DFT results

[PBEsol] MoSi2-type Al2Os: volume = 14 Å³/atom
[GFN1-xTB (tight binding)] Ga2AlP2As in Fmmm: volume = 18 Å³/atom
[Stillinger-Weber (force field)] CdHg2Se3 (cadmium mercury selenide) in Cmc2_1, No. 36: volume = 28 Å³/atom
[r2SCAN+D3(BJ)] Hf2PtS3Se3 in Cm, No. 8: volume = 22 Å³/atom
[r²SCAN] Ta4VMo in P4/mmm: volume = 17 Å³/atom
[PBEsol] intermetallic V3Rh5 in Amm2, No. 38: volume = 13 Å³/atom
[HSE06] W2S5O in C2/m (remark: doubtful: it relaxed to a cell whose proportions differ from the given one's by over 8%): volume = 29 Å³/atom
[r²SCAN] Ag3Hg2In3Te4Se4 in P2: volume = 31 Å³/atom
[r2SCAN+D3(BJ)] intermetallic MgYPdAg in F-43m, No. 216: volume = 20 Å³/atom
[PBEsol] LaYCu4O8 in I-4: volume = 11 Å³/atom
[vdW-DF-C09] bismuth selenochloride in Pnma, No. 62: volume = 27 Å³/atom
[SG4] ordered Ba3Si0.5Ge0.5O in I-42m, No. 121: volume = 30 Å³/atom
[PBEsol] LaCoC2 in Amm2: volume = 13 Å³/atom
[MACE-MPA-0 (machine-learned potential)] magnesium selenate in I-4, No. 82: volume = 20 Å³/atom
[MACE-MPA-0 (machine-learned potential)] Ge4Hf2TaTiV4 in Amm2, No. 38: volume = 16 Å³/atom
[MACE-MPA-0 (machine-learned potential)] beta-tridymite silica in P6_3/mmc, No. 194: volume = 17 Å³/atom; vs measured: volume 15.23 Å³/atom (diffraction)
[PBEsol] intermetallic Fe3Co in P4/nmm, No. 129: volume = 11 Å³/atom
[PBEsol] Na5AuBr3Cl in Cm: volume = 25 Å³/atom
[PBEsol] Ta2MoCo5 in Pmmm: volume = 12 Å³/atom
[r²SCAN] MgGeAsP in I212121: volume = 23 Å³/atom
[rVV10] intermetallic TiTaSn in I4/mmm, No. 139: volume = 20 Å³/atom
[PBEsol] La2Pt8NiPd in P-6m2: volume = 18 Å³/atom
[MACE-MPA-0 (machine-learned potential)] KLuO2 in R-3m: volume = 16 Å³/atom
[EAM (force field)] Fe5NiAl6 in Cmmm: volume = 13 Å³/atom
[r²SCAN] intermetallic Fe3Pt2Ni in P4/mmm, No. 123: volume = 13 Å³/atom
[r2SCAN+D3(BJ)] BiLa2SbScZr in Imm2, No. 44: volume = 29 Å³/atom
[PBEsol] intermetallic BaIrCu in C2/m, No. 12: volume = 24 Å³/atom
[MACE-MPA-0 (machine-learned potential)] TiAlCl6 in R-3: volume = 23 Å³/atom
[r²SCAN] ordered Sc0.375Ga0.625N in I-4m2, No. 119: volume = 13 Å³/atom
[rVV10] BrCl3Mo in C2/m, No. 12: volume = 24 Å³/atom
[r2SCAN+D3(BJ)] ordered Pd3Te0.5Se3.5 in Cm, No. 8: volume = 20 Å³/atom
[HSE12s] Ti2Co3NiAl10 in Amm2: volume = 13 Å³/atom